At the r2SCAN level, SrAg$_2$SeTe (P3m1, trigonal) ((10$\bar{1}$0) biaxial strain, ε = -1.5%) shows a computed bandgap of 0.8 eV.
At the r²SCANh level, C$_{10}$H$_8$N$_2$ (P2$_1$/c, monoclinic) shows a computed bandgap of 4.1 eV.
According to HSE06+D3, Ga$_2$TeS (P$\bar{3}$m1, trigonal) (P$\bar{3}$m1-ordered, unlike-pair fraction 17%) has a computed bandgap of 0.6 eV.
At the HSE06 level, HfNi$_6$Ge$_6$ (P6/mmm, hexagonal) ((0001) biaxial strain, ε = +1.5%) shows a computed bandgap of 0.0 eV.
At the HSE06 level, V$_3$NiO$_8$ (Cm, monoclinic) (remark: doubtful) shows a computed bandgap of 1.6 eV.
At the HSE06 level, Ag$_2$CdSiS$_2$Se$_2$ (C2, monoclinic) ((001) biaxial strain, ε = +1.6%) shows a computed bandgap of 1.7 eV.
Measurements on Zn2PN3 (Cmc21) find a band gap of 4.2 eV (powder, N K-edge X-ray emission and absorption spectroscopy). At the HSE06 level, wurtzite-derived Zn$_2$PN$_3$ shows a computed bandgap of 4.2 eV.
At the MS0 level, Pd$_2$Pb$_3$ (P6$_3$/mmc, hexagonal) shows a computed bandgap of 0.0 eV.
At the PBEsol+DMFT level, Ta$_8$V$_3$CrIr$_4$ (Pm$\bar{3}$m, cubic) shows a computed bandgap of 0.0 eV.
At the LMBJ level, BaNa$_2$GeSSe$_3$ (Cm, monoclinic) (ε$_{biax}$ = +2% in the (001) plane, all other strains zero) shows a computed bandgap of 2.8 eV.
According to HSE06, RbKAgSb (P$\bar{6}$m2, hexagonal) has a computed bandgap of 0.3 eV.
According to GW (G₀W₀@HSE06), Al2PAs (Pmn21) (-2.4% uniaxial strain along [010]) has a computed bandgap of 2.3 eV.